[r²SCAN] defect chalcopyrite HgGa2Se4 (I-4, no. 82), -2% biaxial strain in the (001) plane: calculated band gap = 1.41 eV [observed: unstrained HgGa2Se4 (I-4): band gap = 1.95 eV]